- SiGe (space group R-3m, #166): DFT (LDA) (remark: doubtful: it includes the strain energy of another functional's geometry) heat of formation 0.02 eV atom⁻¹
- ferroelectric LiTaO3, Ti atom occupying a Ta lattice site, 1 in 8: DFT (LDA) calculated largest energy gap near the Fermi level 3.464 eV, calculated energy gap between occupied and unoccupied states 0.000 eV [experiment: undoped LiTaO3 (R3c): band gap 4.8 eV (powder, UV-vis diffuse reflectance)]
- ZnAl2O4 spinel (space group Fd-3m, #227): DFT (PBE) calculated band-gap energy 3.84 eV
- In2GaAl2P5 (space group R3m): DFT (PBE) stiffness matrix element C13 36.63 GPa, stiffness matrix element C33 143.4 GPa, stiffness matrix element C44 35.11 GPa